DFT results

crystal & space group & case & expt. & functional & remark & result \\
\hline
Hg$_{5}$S$_{3}$SeTe & R3m, rhombohedral & - & - & PBEsol & - & calculated VBM–CBM gap 0.00 eV \\
ZrSn2S3Se3 & P3m1 & - & - & r²SCAN+D3(BJ) & - & lowest zone-center optical phonon frequency (negative if imaginary) 19.63 1/cm \\
RbKNaRhH$_{6}$ & P3m1, trigonal & - & - & BLYP & - & ⟨ε$_{∞}$⟩ 2.677; long-wavelength refractive index n$_{∞}$ averaged over polarisation directions 1.636; n$_{e}$ − n$_{o}$ -0.029 \\
zinc-blende boron nitride & - & - & band gap 6.4 eV (zincblende, 300 K, indirect) & LDA & - & calculated VBM–CBM gap 4.44 eV \\
CdTl$_{4}$P$_{4}$S & R3m, rhombohedral & under 0.5 GPa & - & HISS & - & calculated VBM–CBM gap 0.27 eV \\
ordered InAs$_{0.6}$Sb$_{0.4}$ & R3m, rhombohedral & - & - & PBEsol & - & lowest zone-center optical phonon frequency (negative if imaginary) 25.42 1/cm \\
ordered Hf$_{0.2}$Zr$_{0.8}$ & Immm, orthorhombic & - & - & HSE06 & doubtful: the cells may differ in a second way, such as a distortion that only some of them made, so their differences needn't come from the stated change & lowest zone-center optical phonon frequency (negative if imaginary) 59.81 1/cm \\
ZnTl$_{2}$SiP$_{4}$ & I$\bar{4}$2m, tetragonal & - & - & WC & without LO-TO splitting & ω$_{max}$(Γ) 442 1/cm \\
IrGe & P2$_{1}$3, cubic & - & IrGe (Pnma): formation enthalpy -66.2 kJ/mol (by direct synthesis calorimetry) & r2SCAN & - & formation energy from the elements -0.13 eV per atom \\
MgCd3S3Se & P3m1 & +1.2% biaxial strain in the (0001) plane & - & PBEsol & - & lowest zone-center optical phonon frequency (negative if imaginary) 32.21 1/cm \\
Pb$_{5}$S$_{2}$Se$_{2}$Te & R3m, rhombohedral & +1% axial strain in the [0001] direction & - & HLE16 & - & calculated direct band gap 1.491 eV \\
MgPdO$_{3}$ & R$\bar{3}$, rhombohedral & - & - & DD-r²SCANH & - & calculated VBM–CBM gap 3.19 eV \\
Ba$_{2}$Rh & P$\bar{3}$m1, trigonal & - & - & SOGGA & - & formation energy from the elements -0.05 eV per atom \\
Cs$_{2}$AgBr & R3m, rhombohedral & lattice parameters set to Cs$_{2}$AgCl values & - & HSE06 & - & average nearest-neighbour interatomic distance 3.650 Å; mean distance d$_{avg}$ of the 6 nearest atoms from the Br site 3.608 Å \\
Rb$_{2}$CuBr$_{3}$Cl & Amm2, orthorhombic & - & - & PBEsol & not the ground state & cell volume per atom 35.1 A^3/atom \\
Sc$_{5}$Nb$_{2}$O$_{12}$ & C2/m, monoclinic & biaxially strained by -1.5% in the (100) plane, cell otherwise fixed & - & PET-MAD-S 1.6 (machine-learned potential) & - & lowest zone-center optical phonon frequency (negative if imaginary) 106.1 1/cm \\